Simulation summary

AMSET (on r2SCAN's bands) gives Sr2HfO4 (P4_2/ncm) an electron mobility in the photodiode of 41.1 cm2/V·s and a hole mobility in the photodiode of 2.1 cm2/V·s.

r2SCAN+rVV10 gives half-Heusler ThPtSn a magnetization M of 0.00 μB per atom.

r²SCAN predicts that A15 V3Si (Pm-3n) (remark: the magnetic order is undecided) has a highest magnetic moment on any atom of 0.18 Bohr magnetons, a net magnetization of 0.17 T, a magnitude of the spin polarisation P at the Fermi energy of 32 % and an energy of the lowest non-ferromagnetic order relative to the ferromagnetic state of 4 meV per magnetic atom.

rev-vdW-DF2 predicts that CsAuCl4 (C2/c) has a formation energy of -1.11 eV atom⁻¹.

r2SCAN+U gives CuMgV2O7 (P2/c) a volume of 12.3 Å³/atom.

G0W0 from r2SCAN (with r2SCAN's spin-orbit coupling added) gives Ag2CdGeTe4 (I-4) a calculated lowest direct energy gap at the G0W0 level including spin–orbit interaction of 0.55 eV and a calculated offset of the smallest direct gap above the band gap in G0W0 with SOC of 0.00 eV.

Boltzmann equation in r2SCAN predicts that Sr-åkermanite (Sr2MgSi2O7) (P-42_1m) has a coherence fraction κC/(κP + κC) at 300 K from r2SCAN BTE calculations of 17.08 %, a ratio of largest to smallest principal lattice thermal conductivity at 300 K from the phonon Boltzmann equation at the r²SCAN level of 1.41, a lattice thermal conductivity along the least conductive direction at 300 K (r2SCAN) of 2.24 W/m-K, a ⟨Γ/ω⟩ (phonon BTE, r2SCAN, 300 K) of 2.94 % and a directionally averaged lattice thermal conductivity κL at 300 K from the r2SCAN phonon BTE of 2.86 W/m-K.

r²SCAN predicts that Ca2LuRuO6 (P2_1/c) has an incompressibility of 160 GPa.

r2SCANh predicts that In5P3Te3 (Pmm2) has a calculated min. direct gap of 0.43 eV, a crystal density of 5.25 g/cm3 and an E_compound − E_competing phases of 22 meV/atom.

r²SCAN predicts that Mn5Sn7 (I4mm) has a shear modulus of 32 GPa and a Young's modulus E of 80 GPa.

PBEsol, with HSE06's band energies gives RbNa2NbO4 (I-42m) an electron weighted mobility μw (mobility × DOS mass^(3/2)) of 11 cm2/V·s, a μe ∥ c in a uniaxial crystal of 17 cm2/V·s and a conduction-band valley factor of 1.0.

Boltzmann equation in r2SCAN, with Ga's mass set to 165 predicts that Cu3GaS4 (I-42m) (temperature: 300, mass of: Ga, mass: 165.0) (remark: without scattering by electrons; metallic, and in good metals electrons carry most of the heat; the lattice part leaves out scattering by electrons, so may be too high) has a b-axis lattice thermal conductivity at 300 K (BTE, r2SCAN) with the atomic mass of one element changed of 16.75 W/m-K and a lattice thermal conductivity along the c axis at 300 K (BTE, r2SCAN, one element's mass modified) of 17.61 W/m-K.

r²SCAN predicts that MgAl2SiN4 (I-42m) has an incompressibility of 202 GPa.

optB86b-vdW gives RuRh4 (R-3m) a magnetization M of 0.00 μB per atom.

r2SCAN+rVV10 gives the (010) surface of Mg3MoN4 (Pmn21) a valence band maximum below the vacuum level of 4.80 eV.

HSE gives TlV2Cl8 (P-1) a calculated min. direct gap of 0.20 eV.

r2SCAN+rVV10 predicts that Cu2GaAlS4 (I-4) has a formation energy of -0.84 eV atom⁻¹.

r²SCAN predicts that half-Heusler TiPtGe has a formation energy of -0.97 eV atom⁻¹.

Boltzmann equation in r2SCAN+rVV10, with Hg's mass set to 111.3 gives MgHgTe2 (I-42d) (temperature: 300, mass of: Hg, mass: 111.3) an average lattice thermal conductivity at 300 K (BTE, r2SCAN) with the atomic mass of one element changed of 0.97 W/m-K, a r2SCAN Boltzmann-transport lattice thermal conductivity κl along the best-conducting direction at 300 K after mass substitution on one element of 0.98 W/m-K, a r2SCAN BTE phonon thermal conductivity κph in the direction of poorest heat conduction at 300 K, with one element assigned a different mass of 0.96 W/m-K, a ratio of maximum to minimum directional lattice thermal conductivity at 300 K from the Boltzmann transport equation with r2SCAN and an altered atomic mass for one element of 1.03, a mean phonon thermal conductivity of the isotopically pure crystal at 300 K from the Boltzmann transport equation in r2SCAN, with the mass of one element altered of 0.98 W/m-K and a mean fractional linewidth ⟨Γ/ω⟩ at T = 300 K from the phonon BTE (r2SCAN, one element assigned a different mass) of 3.99 %.

r2SCAN+U predicts that PtTiO3 (P-1) has an a-axis lattice thermal conductivity κ_lat at 300 K (r2SCAN+U, phonon BTE) of 7.26 W/m-K, a lattice contribution to the thermal conductivity along b at 300 K (Peierls–Boltzmann equation, r2SCAN with a Hubbard U correction) of 4.85 W/m-K, a lattice thermal conductivity along the c axis at 300 K (BTE, r2SCAN+U) of 6.40 W/m-K, a maximum directional κL at 300 K from the r2SCAN+U phonon Boltzmann transport equation of 8.97 W/m-K, a phonon mean free path at 50% cumulative lattice thermal conductivity at 300 K (BTE, r2SCAN+U) of 45.4 nm and a κl,avg (300 K, isotopically pure, BTE, r²SCAN+U) of 7.33 W/m-K.

r2SCAN+rVV10 gives CaGa2H2(01-13) (P-3m1) a γ_surf of 0.96 J m⁻².

r2SCAN+rVV10 predicts that tetragonal GeO2 has a κL along a at 300 K (BTE, r2SCAN) of 41.86 W/m-K, a component of the lattice thermal conductivity tensor along b at 300 K (DFT-r2SCAN, BTE) of 41.86 W/m-K, a r2SCAN BTE lattice thermal conductivity along c at 300 K of 65.06 W/m-K, a thermal-conductivity-weighted median phonon mean free path at 300 K from r2SCAN BTE calculations of 64.6 nm, an isotopically pure average lattice thermal conductivity at 300 K (r2SCAN, BTE) of 52.49 W/m-K and a fractional four-phonon contribution to the inverse lifetime of heat-carrying phonons at 300 K from Boltzmann transport theory at the r2SCAN level of 2.0 %. In experiments on GeO2 (P42/mnm), the thermal conductivity is 52.9 W/(m K) (film, 1100 nm, along c, 300 K, time-domain thermoreflectance).

r2SCAN+rVV10 gives Ca4YTe5 (I4/mmm) a volume of 31.1 Å³/atom.

r²SCAN gives Zr4Al2S (I-42d) a formation energy of -0.71 eV atom⁻¹.